compound; symmetry; measured; functional; result
CoSb(PO4)2; P-1; -; r²SCAN+U; V/N 12.5 Å^3/atom
LaPtGa; Pnma; -; r²SCAN; "V_zz(La) 5.80 ×10²¹ V/m²; electric field gradient asymmetry η at the lanthanum nucleus 0.49; magnitude of C_Q(La) 28.9 MHz; frequency of the uppermost La NQR line 6.04 MHz; V_zz(Ga) 4.72 ×10²¹ V/m²; electric field gradient asymmetry η at the gallium nucleus 0.59"
Zr2IrGa; P2_1/m; -; r²SCAN; V/N 19.1 Å^3/atom
CuFeI4; I-4; -; r²SCAN+U+rVV10; net magnetization 0.00 μ_B/atom
LaNi2Si2; I4/mmm; -; r²SCAN; N(E_F) 0.71 per eV per atom
Ag2Te; P2_12_12_1; Ag2Te (monoclinic beta-Ag2Te, P21/c): bulk modulus 66.48 GPa (powder, 300 K, high-pressure XRD); r²SCAN; B_0 51 GPa
spinel MgSc2Se4; Fd-3m; -; r²SCAN shifted to the HSE06 gap; "direct contribution to the absorption coefficient at 589 nm 0.047 per μm; ideal solar cell efficiency for a 0.5 μm thick absorber with direct absorption only 12.1 %"
CsTl2UCl6; R3; -; r²SCAN+U; net magnetization 0.092 T
C13H9BCl3N; P-1; -; r²SCAN+rVV10; "stiffness coefficient c24 1.9 GPa; stiffness coefficient c25 -1.1 GPa; stiffness coefficient c26 -1.7 GPa; stiffness coefficient c34 -1.6 GPa; stiffness coefficient c35 2.0 GPa; stiffness coefficient c36 1.5 GPa"
Nb2Ni3Ru3; Pmmm; -; r²SCAN; B_0 255 GPa
Mn2GaV2Se8; Imm2; -; r²SCAN; "Mn 3d contribution to N(E_F) in states per eV per Mn atom 0.15; Ga 4s contribution to N(E_F) in states per eV per Ga atom 0.007; Ga 4p contribution to N(E_F) in states per eV per Ga atom 0.030; V 3d contribution to N(E_F) in states per eV per V atom 0.65; Se 4p contribution to N(E_F) in states per eV per Se atom 0.17"
C16H28N6O16U2; P-1; -; r²SCAN+rVV10 shifted to the HSE06 gap; "direct absorption onset at α = 1 μm⁻¹ 3.53 eV; calculated onset energy in excess of the band gap E_g 0.00 eV; direct absorption onset at α = 10 μm⁻¹ 3.53 eV; direct contribution to the absorption coefficient at 589 nm 0.00 per μm; ideal solar cell efficiency for a 0.5 μm thick absorber with direct absorption only 0.5 %"
Hf3Pd4In; P4/mmm; -; r²SCAN; density of states at the Fermi level with spin-orbit coupling 0.69 per eV per atom
Y5As2O10Cl; C2/m; -; r²SCAN + spin-orbit coupling; "valence-band spin splitting 0.00 meV; α (VB spin splitting) 0.00 eV Å; conduction-electron spin splitting 0.00 meV; spin-splitting parameter α of the conduction band 0.00 eV Å"
Na4UMo4O16; I4_1/a; -; r²SCAN+U; "modulus of rigidity (G) 19.5 GPa; modulus of elasticity 51.5 GPa; Poisson's ratio (μ) 0.32; volumetric mass density 4.25 g cm⁻³; bulk modulus B 47.2 GPa; elastic anisotropy index Aᵁ 0.28"
NaPuO4; P2_1/c; -; r²SCAN shifted to the HSE06 gap; "long-wavelength refractive index 2.09; ε_∞ 4.38; real part of the complex refractive index at 589 nm 2.20; static electronic birefringence 0.151; optical birefringence at 589 nm 0.180; Abbe number 13"
La3Pd7Ge2; I4/mmm; -; r²SCAN; ⟨ε_2^inter⟩ (800–2500 nm) 22
C4H4Li2O6; C222_1; -; r²SCAN+rVV10; "mean atoms-in-molecules (AIM) basin volume for Li 3.1 Å3; mean atoms-in-molecules (AIM) basin volume for H 4.2 Å3; mean atoms-in-molecules (AIM) basin volume for C 5.5 Å3; mean atoms-in-molecules (AIM) basin volume for O 17.1 Å3"
PdPtAl; Pnma; -; r²SCAN; density of states at the Fermi level with spin-orbit coupling 0.34 per eV per atom
Sr2Rh3CuSb4; P-4m2; -; r²SCAN; "minimum Rh–Sb interatomic distance 2.63 Å; minimum Cu–Sb interatomic distance 2.66 Å; minimum Sr–Rh interatomic distance 3.45 Å"
Pt2MnAl; P4/mmm; -; r²SCAN; "average net Bader charge per Pt atom -1.49 e; average net Bader charge per Mn atom 0.95 e; average net Bader charge per Al atom 2.03 e"
ordered Ba0.5Ca0.5PdP; P-3m1; -; r²SCAN; "absorption cross section per particle volume (C_abs/V) for a small sphere immersed in water, 400 to 700 nm 31 μm²/μm³; absorption cross section per particle volume (C_abs/V) for a small sphere immersed in water, 700 to 1350 nm 5.5 μm²/μm³"
Sr16Ti12O39; P1; -; r²SCAN+U; "stiffness coefficient c45 0.0 GPa; stiffness coefficient c46 0.0 GPa; stiffness coefficient c56 0.0 GPa"
Ir6In5B2; P-62m; -; r²SCAN; density of states at the Fermi level with spin-orbit coupling 0.58 per eV per atom
Cs4Th3PuS8; R-3m; -; r²SCAN+rVV10; Pu spin moment magnitude (with SOC) 4.87 μ_B
CuInZrTe2S; Cmcm; -; r²SCAN; "modulus of rigidity (G) 24.1 GPa; modulus of elasticity 59.4 GPa; Poisson's ratio (μ) 0.23; volumetric mass density 6.16 g cm⁻³; bulk modulus B 35.5 GPa; elastic anisotropy index Aᵁ 0.66"
Ba2RhIrSi2; P-4m2; -; r²SCAN+rVV10; "relative change in magnetic moment per unit volumetric strain, (dM/M)/(dV/V) -2.42; bulk modulus B 26.6 GPa"
Na6CrP4; P6_3mc; -; r²SCAN shifted to the HSE06 gap; "calculated onset energy in excess of the band gap E_g 0.06 eV; direct absorption onset at α = 10 μm⁻¹ 1.30 eV; direct contribution to the absorption coefficient at 589 nm 19 per μm; ideal solar cell efficiency for a 0.5 μm thick absorber with direct absorption only 31.0 %"
Li2AlBr5; Pnnm; -; r²SCAN+rVV10; "minimum Al–Br interatomic distance 2.30 Å; minimum Li–Br interatomic distance 2.40 Å"
AgAl2O(BO3)2; C2; -; r²SCAN; "n(Ag 4d) per atom summed over filled states 9.4; barycentre of the filled part of the Ag 4d band referenced to the valence band edge E_v -2.35 eV; n(Al 3p) per atom summed over filled states 0.7; barycentre of the filled part of the Al 3p band referenced to the valence band edge E_v -3.57 eV; n(B 2p) per atom summed over filled states 1.0; barycentre of the filled part of the B 2p band referenced to the valence band edge E_v -4.83 eV"
Rb2NaPuBr5; Cmc21; -; r²SCAN+U; "mean atoms-in-molecules (AIM) basin volume for Rb 29.6 Å3; mean atoms-in-molecules (AIM) basin volume for Na 10.4 Å3; mean atoms-in-molecules (AIM) basin volume for Pu 25.9 Å3; mean atoms-in-molecules (AIM) basin volume for Br 45.0 Å3"
Sr2MgAu3Sn4; P-4m2; -; r²SCAN; resistivity–mean free path product along the worst axis 28.7 ×10⁻¹⁶ Ω m²